We ran DFT-r2SCAN on CuSbTe [C2/c] (remark: doubtful: two programs disagree under PBEsol) and found that its lattice parameter a is 11.71 Å, its unit-cell edge length b is 4.449 Å and its c-axis lattice parameter is 12.38 Å.
When YRu₂GaSi [I4mm] is calculated with MS2, the formation energy is -0.61 eV per atom.
When Ti₂PdN [P6₃/mmc] is calculated with DFT-r2SCAN, the ρph(300 K) in the ab plane is 31.60 μΩ·cm, the phonon-limited resistivity along the c axis at 300 K is 45.62 μΩ·cm, the electron-phonon interaction constant lambda is 0.609 and the average distance an electron travels between collisions at 300 K is 3.544 nm.
When HgPbSe₂ [P-4m2] is calculated with N12-SX, the calculated band gap is 0.76 eV.
We ran DFT-PBEsol on cubic ZrO2 [Fm-3m] and found that its relative total energy (Pnma phase taken as zero) is -20.49 meV per atom.
When TlPS₂Se₂ [C2] is calculated with DFT-PBEsol, the B0 is 19 GPa.
When Cs₃AuI₂ [I4/mmm] (on the lattice of Rb3AuI2) is calculated with HISS+SOC (remark: without LO-TO splitting), the maximum zone-center phonon frequency (no LO-TO splitting) is 91 cm-1.
We ran DFT-PBEsol on In₃P₂As [P6₃mc] and found that its B0 is 63 GPa.
We ran mBJ on BeNa2SnS4 [I-4] and found that its calculated Eg (direct) is 3.597 eV.
When Sc2TeS [P63/mmc] (-2.4% biaxial strain in the (0001) plane) is calculated with DFT-r2SCAN, the lattice parameter a is 3.759 Å, the c-axis lattice parameter is 13.35 Å, the volumetric mass density is 5.074 g cm⁻³, the mean nearest-neighbour (NN) spacing is 2.656 Å, the shortest Sc nearest-neighbour distance is 2.563 Å and the longest Sc bond length in the first coordination shell is 2.563 Å.
We ran HSE06+D3(BJ) on In₂Ga₂Se₃Te [Cm] (+2% biaxial strain in the (100) plane, other dimensions held) and found that its calculated band gap is 0.85 eV.
When Ti₃WPt₂ [P4/mmm] is calculated with HISS, the calculated band gap is 0.00 eV.
When Hf₂Ti₂CN₃ [P-3m1] is calculated with DFT-PBEsol, the cell volume per atom is 10.6 Å³/atom.
When cubic BaSi₂ (-2% biaxial strain in the (111) plane) is calculated with MACE-MPA-0 (machine-learned potential), the lowest zone-center optical phonon frequency (negative if imaginary) is 68.03 cm-1.
We ran DFT-r2SCAN on ordered Mg₁.₇₅Zn₀.₂₅Sn [P-43m] and found that its formation energy is -0.20 eV per atom.
When AgAlSe₂ [P3m1] is calculated with DFT-HSE06, the calculated Eg (direct) is 2.002 eV. As measured, AgAlSe2 (I-42d) has a band gap of 2.7 eV (powder, diffuse reflectance).